Compound  Space group  Case  Method  Result  measured
Ir7Pt  Fm-3m  -  r²SCAN  lattice parameter a 7.712 Å  -
BaTiV2O8  P-3m1  Br substituting for O (1-fold site), 1 in 24  r²SCAN  lattice parameter a 5.541 Å; c-axis lattice parameter 7.172 Å; average nearest-neighbor distance at the doped site 2.384 Å; lattice volume change on a per-atom basis 2.107 %  -
CsAgBr2Cl  I4/mmm  I substituting for Cl (I_{Cl}), sublattice concentration 1/6  r²SCAN  lattice parameter a 7.654 Å; c-axis lattice parameter 10.83 Å; average nearest-neighbor distance at the doped site 2.708 Å; lattice volume change on a per-atom basis 0.261 %  -
NiAs-type IrSn  -  Mn substituting for Ir (Mn_{Ir}), doped with 16.7% manganese  r²SCAN  lattice parameter a 4.063 Å; c-axis lattice parameter 5.542 Å; average distance from the impurity site to the 8 nearest atoms 2.786 Å; lattice volume change on a per-atom basis 2.034 %  -
SrAs2S4  P1  -  r²SCAN  lattice parameter a 5.664 Å; lattice parameter b 5.955 Å; c-axis lattice parameter 5.956 Å  -
ordered Cs2S0.5Se0.5  R-3m  -  r²SCAN  lattice parameter a 5.868 Å; c-axis lattice parameter 28.77 Å  -
SnSb2Te4  R-3m  Au substituting for Sb, 1 in 8  rVV10  lattice parameter a 4.401 Å; c-axis lattice parameter 41.48 Å; average distance from the impurity site to the 6 nearest atoms 3.080 Å; lattice volume change on a per-atom basis -2.672 %  -
TaNO  C2/m  Pb substituting for Ta (Pb_{Ta}) (next to 4 N and 2 O), sublattice concentration 1/16  HSE  lattice parameter a 13.17 Å; lattice parameter b 3.843 Å; c-axis lattice parameter 6.761 Å; average distance from the impurity site to the 6 nearest atoms 2.262 Å; lattice volume change on a per-atom basis 1.681 %  -
RhAgF6  R-3  Li substituting for Ag (Li_{Ag}), sublattice concentration 1/4  r²SCAN  lattice parameter a 5.035 Å; c-axis lattice parameter 14.32 Å; average distance from the impurity site to the 6 nearest atoms 2.098 Å; lattice volume change on a per-atom basis -1.637 %  -
Mg3Ni2Ga  Fd-3m  -  r²SCAN  lattice parameter a 11.41 Å  a = 11.489 Å (293 K, diffraction)
Fe3GaSi2  P6/mmm  Co substituting for Fe (Co_{Fe}), doped with 11.1% cobalt  GGA-PBEsol  lattice parameter a 4.892 Å; c-axis lattice parameter 3.755 Å; average distance from the impurity site to the 10 nearest atoms 2.406 Å; lattice volume change on a per-atom basis -0.441 %  -
BaWO4  C2/c  Pt substituting for W (Pt_{W}), sublattice concentration 1/4  HSE  lattice parameter a 5.654 Å; c-axis lattice parameter 12.77 Å; average distance from the impurity site to the 4 nearest atoms 1.815 Å; lattice volume change on a per-atom basis 0.279 %  -
Y5Sb3  P63/mcm  In substituting for Sb (In_{Sb}), sublattice concentration 1/12  r²SCAN  lattice parameter a 8.974 Å; c-axis lattice parameter 6.383 Å; average distance from the impurity site to the 11 nearest atoms 3.317 Å; lattice volume change on a per-atom basis 0.565 %  -
wurtzite-derived MgGeN2  -  Cd substituting for Mg (Cd_{Mg}), doped with 12.5% cadmium  HSE  lattice parameter a 5.508 Å; lattice parameter b 6.633 Å; c-axis lattice parameter 5.198 Å; average distance from the impurity site to the 4 nearest atoms 2.220 Å; lattice volume change on a per-atom basis 1.477 %  -
Pd2P  P31m  Zn substituting for Pd (Zn_{Pd}) (11-fold site), sublattice concentration 1/18  GGA-PBEsol  lattice parameter a 6.415 Å; c-axis lattice parameter 3.568 Å; average distance from the impurity site to the 11 nearest atoms 2.727 Å; lattice volume change on a per-atom basis 0.735 %  -
L12 Ni3Ge  Pm-3m  Sb substituting for Ni, 4.17% Sb  r²SCAN  lattice parameter a 3.575 Å; average distance from the impurity site to the 12 nearest atoms 2.611 Å; lattice volume change on a per-atom basis 3.613 %  -
Mg14InBi  P-6m2  -  r²SCAN  lattice parameter a 6.414 Å; c-axis lattice parameter 10.29 Å  -
Ni3CuAl6  P3m1  -  r²SCAN  lattice parameter a 4.029 Å; c-axis lattice parameter 9.777 Å  -
FePd3  R-3m  -  r²SCAN  lattice parameter a 2.756 Å; c-axis lattice parameter 26.25 Å; calculated density 10.82 g/cm³; nearest-neighbor distance averaged over all atoms 2.638 Å; minimum interatomic distance 2.598 Å  -
ZrS  P4/nmm  W substituting for Zr, 12.5% W  r²SCAN  lattice parameter a 3.557 Å; c-axis lattice parameter 5.813 Å; average distance from the impurity site to the 6 nearest atoms 2.638 Å; lattice volume change on a per-atom basis 2.066 %  -
SrCuInSe3  P21/m  -  r²SCAN  lattice parameter a 8.466 Å; lattice parameter b 4.081 Å; c-axis lattice parameter 8.819 Å  -
cubic perovskite BaNbO3  -  Sb substituting for Nb (Sb_{Nb}), sublattice concentration 1/7  r²SCAN  lattice parameter a 4.143 Å; average distance from the impurity site to the 6 nearest atoms 2.231 Å; lattice volume change on a per-atom basis 3.234 %  -
Ca2Pt4NiGe3  P-4m2  -  r²SCAN  lattice parameter a 4.103 Å; c-axis lattice parameter 10.68 Å  -
Nb9Pd26Au  I4/mmm  -  r²SCAN  lattice parameter a 11.72 Å; c-axis lattice parameter 8.032 Å  -